Simulation summary

DFT (r2SCAN) run on MnLaN2 (space group Pmmn) finished: volume = 13 Å³ per atom
isotropic Eliashberg theory in r2SCAN run on Zr3InN2 (space group P6_3/mmc) finished: Tc (isotropic Migdal–Eliashberg) = 6.4 K
r2SCAN with the coupling to phonons run on Cu2PdCa2 (space group Immm) finished: r2SCAN electronic specific heat coefficient γ, including any spin-orbit correction = 6.11 mJ/(mol K²)
Boltzmann equation in r2SCAN, with Mg's mass set to 58.9 run on MgAlCrO4 (space group Imma), temperature: 300, mass of: Mg, mass: 58.9 finished: r²SCAN BTE mode-averaged phonon linewidth normalized by frequency at room temperature with mass substitution on one element = 0.65 %, relative coherence contribution to the lattice thermal conductivity at room temperature (BTE, r2SCAN, one element's mass changed) = 1.15 %, four-phonon contribution to the total scattering rate of heat-carrying phonons at room temperature with one element's mass modified (BTE, r2SCAN) = 2.2 %, mean free path above which phonons carry half of the heat at room temperature (Boltzmann transport equation, r²SCAN, altered mass for one element) = 138.8 nm
DFT (r2SCAN) run on Au3Lu3Sb4 (space group I-43d) finished: phonon mean free path at which the normalized cumulative κL reaches 0.5 (BTE with r2SCAN, T = 300 K) = 36.0 nm, τ_4ph⁻¹/τ_tot⁻¹ for heat-carrying modes (r2SCAN-BTE, T = 300 K) = 6.0 %
DFT (r2SCAN) run on Sr4Zn3Si5 (space group P-6m2) finished: r2SCAN resistivity of a square wire of width 8 nm at room temperature, including any spin-orbit correction = 64.9 uOhm cm, r2SCAN Drude scattering time τ of electrons at room temperature, including any SOC correction = 5.9 fs, phonon-limited resistivity at 77 K from the Ziman formula (r2SCAN, including any spin-orbit correction) = 11.63 uOhm cm, plasma energy ħω_p calculated with r2SCAN, including any SOC shift = 3.55 eV, phonon-limited temperature coefficient of resistivity α (300 K) = 0.361 % per K, maximum-to-minimum directional resistivity ratio from r2SCAN with any spin-orbit coupling correction = 44.27
DFT-PBEsol run on Ga4Te(121) surface (space group I4/m) finished: surface energy = 0.2 J m-2
r2SCAN+rVV10 run on Cd2AsI (space group Pna21) finished: bulk modulus = 31 GPa
DFT (r2SCAN) run on indium orthoniobate (InNbO4) (space group P2/c) finished: r2SCAN phonon thermal conductivity in the a direction at room temperature from Boltzmann transport theory = 10.17 W/mK, κL along b at room temperature (r2SCAN, phonon BTE) = 6.84 W/mK, κL along c at room temperature (r2SCAN-BTE) = 12.23 W/mK, phonon mean free path at which the normalized cumulative κL reaches 0.5 (BTE with r2SCAN, T = 300 K) = 37.5 nm, isotope-pure κph at room temperature, averaged over directions (BTE, r2SCAN) = 9.76 W/mK, τ_4ph⁻¹/τ_tot⁻¹ for heat-carrying modes (r2SCAN-BTE, T = 300 K) = 4.3 %
DFT (r2SCAN) run on ZnCu2GeTe2S2 (space group C2) finished: EPC constant λ at a p-type doping level of 0.1 holes/atom (r2SCAN) = 0.27, ω_log (r2SCAN, 0.1 holes/atom) = 12.5 meV, Tc (anisotropic, r2SCAN, 0.1 holes/atom) = 0.0 K, r2SCAN superconducting transition temperature at a doping of 0.1 holes per atom = 0.0 K
hybrid DFT (HSE06) run on ordered Mg0.8Cd0.2S (space group I-4m2) finished: formation energy = -1.4 eV per atom
r2SCAN+rVV10 run on Sn2Pb2As3(10-17) surface (space group R-3m) finished: surface energy = 0.5 J m-2
HSE06+D3 run on CdCa2Sb2 (space group Pnma) finished: calculated energy band gap = 0.6 eV
DFT (r2SCAN) run on Fe8Al3 (space group R-3m) finished: spectral width of the hyperbolic region = 0.00 eV, chroma in the L*a*b* color space = 6, L* = 79, CIE a* = 1, b* component in CIE L*a*b* color space = 6, minimum ħω_p over polarizations = 5.56 eV
DFT (r2SCAN) run on InCdPS(100) surface (space group Pmn2_1) finished: surface energy = 0.6 J m-2
DFT (r2SCAN) run on ordered ZnSiSb0.5As1.5 (space group C2) finished: lattice contribution to the thermal conductivity at room temperature, maximized over direction (Boltzmann equation, r2SCAN functional) = 17.41 W/mK
Boltzmann equation in the hybrid HSE06 run on Bi2Ca4O9 (space group P-3c1), temperature: 300 finished: average lattice thermal conductivity at room temperature from the Boltzmann transport equation (HSE06) = 5.46 W/mK, lowest directional lattice thermal conductivity at room temperature from the Boltzmann transport equation with HSE06 = 5.02 W/mK, lattice thermal conductivity anisotropy ratio κ_max/κ_min at room temperature (BTE, HSE06) = 1.13, mean frequency-normalised phonon linewidth at room temperature from HSE06 Boltzmann transport = 1.94 %, off-diagonal fraction κOD/κL at room temperature from phonon Boltzmann transport at the HSE06 level = 7.40 %
r2SCAN+DMFT at 600 K with a fixed double counting run on Fe7Ti (space group Im-3m) finished: light transmittance τv (metal film, thickness 10 nm, DMFT) = 16 %, energy gap of the paramagnetic phase in the DMFT optical-response calculation = 0.0 eV, DMFT optical conductivity integrated up to 0.5 eV, normalized to the band-structure value = 66 %, optical absorption coefficient α at λ = 5000 nm (DMFT) = 34.5 per μm, R(5000 nm) from DMFT = 87 %, DMFT solar absorptance of a flat surface = 30.9 %
r2SCAN+rVV10 run on Sc6Ni16Ge7 (space group Fm-3m) finished: ratio of the second-largest to the largest principal plasma energy = 1, solar absorptance of a flat surface = 41 %, T_vis (daylight, 10 nm thick film) = 29 %, LSPR quality factor −ε′/ε″ (λ = 633 nm) = 0.16, R at 633 nm = 55 %, reflectance contrast between polarisations at 633 nm = 0 points
optB86b-vdW run on ilmenite-type calcium metastannate finished: calculated energy band gap = 3.1 eV [measured: band gap 4.4 eV (powder, optical absorption)]
r2SCAN+U run on Ti3Sr2O8 (space group C2/m) finished: shear modulus = 48 GPa, modulus of elasticity in tension = 128 GPa
r2SCAN+rVV10 run on Ni7InAs2 (space group I4/mmm), (118) surface, no spin finished: work function Φ = 4.9 eV
hybrid DFT (HSE06) run on CaPtO3 (space group Cmcm) finished: calculated Eg^dir = 3.27 eV, mass per unit volume = 8.29 g/cc, decomposition energy (negative if stable) = 12 meV/atom
DFT (r2SCAN) run on ScAlO3 (space group R-3), temperature: 300 finished: lattice contribution to the thermal conductivity at room temperature, maximized over direction (Boltzmann equation, r2SCAN functional) = 15.26 W/mK, isotope-pure κph at room temperature, averaged over directions (BTE, r2SCAN) = 15.06 W/mK, τ_4ph⁻¹/τ_tot⁻¹ for heat-carrying modes (r2SCAN-BTE, T = 300 K) = 3.0 %, phonon mean free path at which the normalized cumulative κL reaches 0.5 (BTE with r2SCAN, T = 300 K) = 45.1 nm, r2SCAN phonon thermal conductivity in the a direction at room temperature from Boltzmann transport theory = 14.95 W/mK, κL along b at room temperature (r2SCAN, phonon BTE) = 14.95 W/mK